Simulation summary

ReTi₂B₂ (P4/mbm, No. 127) | PBEsol | cell volume per atom 10.9 Å^3/atom [experiment: volume = 11.09 Å³/atom (diffraction)]
AgSbTe (C2/m, No. 12) | G0W0@HSE06 with spin-orbit coupling | E_inv (G0W0, negative for inverted bands) 0.17 eV | G₀W₀ margin of the topological class 0.17 eV
ZnSnF₆ (zinc hexafluorostannate) (Fm-3m, No. 225) | r2SCAN | ΔH_f -2.67 eV per atom
Al₂CoFe (P4/mmm, No. 123) | r2SCAN | mass per unit volume 5.97 g/cm^3 | formation energy ΔE_cp relative to the most competing phases 44 meV per atom | cohesive energy of the solid 4.49 eV per atom | density of states at the Fermi energy 0.44 per eV per atom
Pb7SnTe8 (Fm-3m) | r²SCAN+rVV10 | mass per unit volume 7.93 g/cm^3 | formation energy ΔE_cp relative to the most competing phases 2 meV per atom | cohesive energy of the solid 3.29 eV per atom
tetragonal MnRh₂Sb | r2SCAN | cell volume per atom 15.3 Å^3/atom
defect chalcopyrite cadmium indium telluride (I-4, No. 82) | r2SCAN | ε_elec from r2SCAN 8.75
ilmenite-type zinc metastannate | AFQMC on the volume (with the RPA's size correction) | B_AFQMC 155.7 GPa | V_AFQMC 11.35 Å^3/atom | relative change in cell volume on going from DFT to auxiliary-field QMC -0.4 %